r²SCAN predicts that monoclinic SrSnTe2 (space group C2/m) has a magnetic moment of 0.00 μB/atom.
r²SCAN gives DyCdGa (space group P-62m) a density of 8.76 g/cm³, an energy above competing phases of -36 meV/atom and a states at Fermi level of 0.12 per eV per atom.
r2SCAN+U predicts that cubic beryllium chromite (space group Fd-3m) (temperature: 300) (remark: without scattering by spins) has a lattice thermal conductivity in its best direction at 300 K by the Boltzmann equation in r2SCAN+U of 50.09 W/(m K), a mean lattice thermal conductivity with one isotope of each element at 300 K by the Boltzmann equation in r2SCAN+U of 51.34 W/(m K), a lattice thermal conductivity along a at 300 K by the Boltzmann equation in r2SCAN+U of 50.09 W/(m K), a lattice thermal conductivity along b at 300 K by the Boltzmann equation in r2SCAN+U of 50.09 W/(m K) and a lattice thermal conductivity along c at 300 K by the Boltzmann equation in r2SCAN+U of 50.09 W/(m K).
r2SCAN+rVV10 gives monoclinic ordered Sn0.5Ge0.5Se (space group P21/c) a formation energy of -0.34 eV/atom.
r²SCAN gives Nb2WO3 (space group P4/mmm) a formation energy of -1.86 eV/atom.
r2SCAN+U predicts that triclinic Na2AgCu3O6 (space group P-1) has a shear modulus of 31 GPa and a Young's modulus of 84 GPa.
r2SCAN+rVV10 gives the (210) surface of Cs2NdIO6 (space group Fm-3m) a surface energy of 1.06 J/m2.
Boltzmann equation in r2SCAN predicts that hexagonal PbLuBi3Si3O13 (space group P63) (temperature: 300) has a mean lattice thermal conductivity at 300 K by the Boltzmann equation in r2SCAN of 1.38 W/(m K), a lattice thermal conductivity in its worst direction at 300 K by the Boltzmann equation in r2SCAN of 1.34 W/(m K), a ratio of the best direction's lattice thermal conductivity to the worst's at 300 K by the Boltzmann equation in r2SCAN of 1.08, a mean width of the phonons, as a share of their frequency, in r2SCAN at 300 K of 3.8 % and a share of the lattice thermal conductivity that is tunnelling between modes in r2SCAN at 300 K of 36 %.
GW (G0W0@r2SCAN) gives cubic AcAs (space group Fm-3m) (start: r²SCAN) a computed band gap of 0.45 eV.
r2SCAN+rVV10 gives orthorhombic CdIn2SnN4 (space group Pmn21) a formation energy of -0.05 eV/atom.
r2SCAN+rVV10 predicts that LiNbIrGa (space group F-43m) has a shear modulus of 91 GPa and a Young's modulus of 235 GPa.
r²SCAN gives cubic HfSb (space group P213) a density of 11.29 g/cm³, an energy above competing phases of 12 meV/atom, a cohesive energy of 5.07 eV/atom and a states at Fermi level of 0.40 per eV per atom.
HSE06 gives monoclinic Au2SnS2 (space group P21/c) a computed least direct gap of 1.81 eV.
a learned potential gives tetragonal NaInSb2 (space group P-421m) a height above the crystal of the lowest other structure that a search finds, as a learned potential, and not DFT, relaxes both of -9 meV per atom.
r2SCAN+U gives orthorhombic MgAlVO4 (space group Imma) a density of 3.90 g/cm³ and an energy above competing phases of 18 meV/atom.
HSE06 predicts that rhombohedral Sr3PbO4 (space group R3m) has a computed least direct gap of 2.90 eV and a computed band gap with spin-orbit coupling of 2.10 eV.
r2SCAN+rVV10 gives Pb3SbTe2 (space group Immm) a shear modulus of 19 GPa and a Young's modulus of 50 GPa.
Boltzmann equation in r2SCAN+U gives α1-chromium(II) diphosphate (space group C2/c) a share of the lattice thermal conductivity that is tunnelling between modes at 300 K by the Boltzmann equation in r2SCAN+U of 34.24 % and a mean width of the phonons, as a share of their frequency, at 300 K by the Boltzmann equation in r2SCAN+U of 3.30 %.
r2SCAN+rVV10 with independent particles and HSE06's gap, where absorption reaches 1 per μm predicts that monoclinic barium iodate (space group C2/c) (gap: HSE06, wavelength: 589, thickness: 500) (remark: by direct transitions alone, 0.11 eV above the indirect gap) has a photon energy at which absorption reaches 1 per μm of 5.03 eV.
r²SCAN gives trigonal KCu2ScB2S6 (space group P-3) (gap: HSE06, wavelength: 589, thickness: 500) a computed Kane energy of the transition across the least direct gap of 0.00 eV.
r²SCAN gives hexagonal TiAl2B6 (space group P6/mmm) a volume of 8.5 Å³/atom.
r²SCAN predicts that hexagonal Ti2VMoC4 (space group P63/mmc) has a density of 6.17 g/cm³, an energy above competing phases of 28 meV/atom, a cohesive energy of 6.96 eV/atom and a states at Fermi level of 0.33 per eV per atom.
anisotropic Eliashberg theory in r2SCAN gives rhombohedral Pd3Se2 (space group R32) a superconducting temperature by anisotropic Eliashberg theory in r2SCAN, with any correction for spin-orbit coupling of 0.0 K.
r2SCAN+rVV10 gives trigonal Bi4MnS7 (space group P-3m1) a volume of 24.6 Å³/atom. Experimentally, Bi4MnS7 (C2/m) has a volume of 24.44 Å³/atom (293 K, diffraction).